According to DFT-PBEsol, LiScSSe (space group R3m) has a formation enthalpy of -1.7 eV/atom.
At the DD-r2SCANH level, MgCdSTe (space group R3m) (+1% biaxial strain in the (0001) plane) shows a calculated energy band gap of 2.1 eV.
According to r2SCAN+rVV10, Pb2CaBr5Cl (space group Cm) has an average Br nearest-neighbor distance of 2.932 Å and an average Cl nearest-neighbor distance of 2.700 Å.
According to DFT-r2SCAN, NbZrCN (space group P21/m) has a resistivity ρ at 300 K of 28 uOhm cm.
According to B1WC, MoO2Cl2 (space group Cc) has a calculated energy band gap of 3.2 eV.
At the DFT-r2SCAN level, Ir3ScB2 (space group P6/mmm) shows a cell length a of 5.416 Å, a unit cell dimension c of 3.040 Å, a ρ_calc of 13.83 g/cm³, an average distance from each atom to its closest neighbor of 2.324 Å and an average nearest-neighbor distance around Ir (CN = 4) of 2.181 Å.
At the DFT-HSE06 level, CuIn (space group P6/mmm) (remark: without LO-TO splitting) shows an ω_max(Γ) of 206 cm⁻¹.
At the HSE06+D3(BJ) level, NbBSe (space group R-3m) (-0.75% uniaxial strain along [1-100]) shows a V/N of 14 Å³ per atom.
At the DFT-r2SCAN level, WZ InP (-2.4% uniaxial strain along [11-20]) shows a V/N of 25 Å³ per atom. Measurements on unstrained InP (F-43m) find a volume of 25.27 Å³/atom (diffraction).
At the DFT-r2SCAN level, HfTi2WN4 (space group Pmm2) shows an electron-phonon coupling constant λ of 0.645 and an electronic mean free path at T = 300 K of 3.152 nm.
According to DFT-PBEsol, GaTlMg2Li2O6 (space group C2) (+1.5% biaxial strain in the (001) plane) has a calculated min. direct gap of 1.938 eV.
According to DFT-PBEsol, RbZnSb (space group P-6m2) has a hole conductivity effective mass (directional harmonic mean) of 0.117 m_0, a Hill-averaged shear modulus GH of 18.65 GPa, an E_Hill of 45.82 GPa, a second-order elastic constant C11 of 82.85 GPa and a second-order elastic constant C12 of 26.98 GPa.
At the DFT-PBEsol level, ordered Sc0.8Al0.2N (space group I4/m) shows a Hill-averaged shear modulus GH of 161.0 GPa, an E_Hill of 387.5 GPa, a second-order elastic constant C11 of 421.7 GPa, a second-order elastic constant C12 of 120.0 GPa and a second-order elastic constant C13 of 116.6 GPa.
At the DFT-r2SCAN level, CsPSSe2 (space group Immm) shows a lowest optical phonon frequency at Γ (imaginary shown as negative) of 28.19 cm⁻¹.
According to r2SCAN+SOC, Nb5V2 (space group R-3m) has an electronic density of states near the Fermi level (within about 0.2 eV) of 1.416 states/eV per atom.
At the DFT-PBEsol level, Pt5Ta (space group C2/m) (-1.5% biaxial strain in the (001) plane) shows a lowest optical phonon frequency at Γ (imaginary shown as negative) of 107.3 cm⁻¹.
At the DFT-r2SCAN level, Ta2K3AsO9 (space group P-3m1) shows a calculated min. direct gap of 3.497 eV.
At the PBEsol+DMFT level, Mn3Si (space group Pm-3m) shows a highest long-lived on-site d-electron moment in the paramagnetic (PM) phase of 2.068 μB and a maximum short-time (τ = 0) d-shell moment of 2.709 μB.
According to DFT (LDA), RbICl2 (space group R-3m) has a formation enthalpy of -1.4 eV/atom. Experiment gives RbICl2 (Pnma) a formation enthalpy of -491.3 kJ/mol (powder, reaction calorimetry with aqueous silver nitrate).
At the DFT-r2SCAN level, AlCo2Ge (space group P4/mmm) (on the lattice of Co2AlSi) (remark: without LO-TO splitting) shows an ω_max(Γ) of 400 cm⁻¹.
According to ωB97X, PbCsBr3 (space group R-3c) (-1.5% biaxial strain in the (0001) plane) has a calculated energy band gap of 6.7 eV.
At the DFT-HSE06 level, Fe4Al3 (space group I4/mmm) (+4.5% uniaxial strain along [001], other dimensions held) shows an electronic density of states near the Fermi level (within about 0.2 eV) of 0.257 states/eV per atom, a spin polarization around the Fermi energy of -21.96 %, a largest single-site spin moment (m_max) of 3.053 μB, an elastic strain energy of 12.69 meV atom⁻¹ and a longitudinal stress in uniaxial tension (+) or compression (−) of 6.332 GPa.
According to rev-vdW-DF2, Na2CaS2 (space group P-3m1) has a calculated min. direct gap of 2.910 eV.
According to WC, Cr3V (space group Fm-3m) has an electronic density of states near the Fermi level (within about 0.4 eV) of 0.606 states/eV per atom.